PtAu₂AgIn₂ (#160) was studied in HSEsol, where its theoretical band gap equals 0.00 eV. Within PBEsol, Rh₄CoSi₂ (#166) (↑↑↓) (remark: doubtful) is found to have an energy relative to the parallel start of -10.71 meV per Co atom. Within PBEsol, L12 Ni3Sn (Pm-3m) (-0.5% biaxial strain in the (001) plane) is found to have a volume of 12.4 Å³/atom. In the lab, unstrained Ni3Sn (Pm-3m) shows a volume of 13.03 Å³/atom (diffraction). SnS₂ (#166) was studied in HSE06, where its theoretical smallest direct gap equals 2.634 eV. In experiments on SnS2 (P-3m1), the smallest direct gap is 2.88 eV (optical measurement).